intermetallic MgNbOsGa (space group #216) by r²SCAN+rVV10 -> theoretical largest Eg near the Fermi energy 0.597 eV, theoretical E_LUMO − E_HOMO 0.597 eV
Sr2CuInO3S (space group P4/nmm), Ca substituting for Sr (4-fold site), 1 in 8 by r2SCAN -> theoretical largest Eg near the Fermi energy 1.199 eV, theoretical E_LUMO − E_HOMO 1.199 eV [experiment: undoped Sr2CuInO3S (P4/nmm): band gap 2.29 eV (powder, diffuse reflectance)]
In8Te3Se4S (space group #6), neutral S-on-Te antisite defect (STe) (site 1 of 3), calculated in a cell of 32 atoms by PBEsol -> theoretical largest Eg near the Fermi energy 0.215 eV, theoretical E_LUMO − E_HOMO 0.215 eV
gallium aluminum antimonide (GaAl3Sb4) (space group #9), Ti dopant on an Al site (TiAl) (site 1 of 3), site fraction 1/12 by DD-RSH-CAM (remark: doubtful) -> theoretical largest Eg near the Fermi energy 1.358 eV, theoretical E_LUMO − E_HOMO 1.358 eV
strontium silver vanadium oxide (SrAgVO4) (space group #11), neutral vanadium-on-Sr antisite defect, calculated in a cell of 28 atoms by rMS-RPBEl -> theoretical largest Eg near the Fermi energy 1.315 eV, theoretical E_LUMO − E_HOMO 0.146 eV
Cd2Hg3Zn2Te7 (space group P1), Li substituting for Hg (site 3 of 3), 1 in 6 by optB88-vdW -> theoretical largest Eg near the Fermi energy 0.308 eV, theoretical E_LUMO − E_HOMO 0.000 eV
orthorhombic CuGeO3 (space group Pmma), Zn substituting for Ge, 1 in 8 by HSE06+D3(BJ) (remark: not the ground state) -> theoretical largest Eg near the Fermi energy 1.486 eV, theoretical E_LUMO − E_HOMO 0.984 eV, total magnetization of the cell 6 μB, largest local magnetic moment (spin contribution) 0.773 μB [experiment: undoped CuGeO3 (orthorhombic chain germanate, Pmma): band gap 3.5 eV (optical absorption)]
CuH6N2Br (space group #15) by LDA -> theoretical largest Eg near the Fermi energy 2.045 eV, theoretical E_LUMO − E_HOMO 2.045 eV
tantalum vanadium oxide (TaVO5) (space group #62), H dopant on an O site (H_O) (site 1 of 4), site fraction 1/20 by HSE06 -> theoretical largest Eg near the Fermi energy 3.268 eV, theoretical E_LUMO − E_HOMO 0.000 eV
CaMgRuH6 (space group F-43m), Be substituting for Mg, 1 in 8 by HSE06 -> theoretical largest Eg near the Fermi energy 3.859 eV, theoretical E_LUMO − E_HOMO 3.859 eV
ε-molybdenum(VI) oxide, Zn dopant on a Mo site (ZnMo), with 25% zinc by evGW@r²SCAN (remark: doubtful) -> theoretical largest Eg near the Fermi energy 1.566 eV [experiment: undoped MoO3 (Pnma): band gap 2.9 eV (crystalline)]
intermetallic Na2Li2CaBi2 (space group #166) by HSE06 -> theoretical largest Eg near the Fermi energy 0.929 eV, theoretical E_LUMO − E_HOMO 0.929 eV